Calculated properties

Crystal; Symmetry; Case; Method; Mean atomic volume [Å^3/atom]; observed
Bi2SiWO8; Pm; -; rev-vdW-DF2; 15.2; -
NiPtAl₃; P3m1, trigonal; -; PBE; 15.1; -
LaSO; Cmce; -1.5% biaxial strain in the (001) plane; PET-OMAD-S (machine-learned potential); 18.9; unstrained LaSO (Cmce): volume = 19.43 Å³/atom (diffraction)
Sc₃InN₄; Pm3̄m, cubic; -2.4% biaxial strain in the (001) plane; WC; 11.3; -
Pb2TiNbO6; P4/mmm; at 10 GPa; SevenNet-0 (machine-learned potential); 12.5; -
NbSeTe; P3̄m1, trigonal; -; PBE+D3(BJ); 23.4; -
zirconium thallium carbide MAX phase; -; -3% biaxial strain in the (11-20) plane; PBEsol; 17.2; -
TaNb₂; Fmmm, orthorhombic; -1.6% biaxial strain in the (001) plane; PET-MAD-S 1.6 (machine-learned potential); 18.1; -
zinc silicon nitride (ZnSiN₂); P3m1, trigonal; +2.4% biaxial strain in the (0001) plane; PBE+D3; 11.0; -
Sn₂Cd₂Se₃Te; Pmmm, orthorhombic; -; PBE; 27.0; -
WMoS4; P-6m2; -1% biaxial strain in the (0001) plane; PBE+D3(BJ); 17.1; -
rock-salt scandium monophosphide; Fm3̄m, cubic; -; PBEsol; 18.1; volume = 18.74 Å³/atom (diffraction)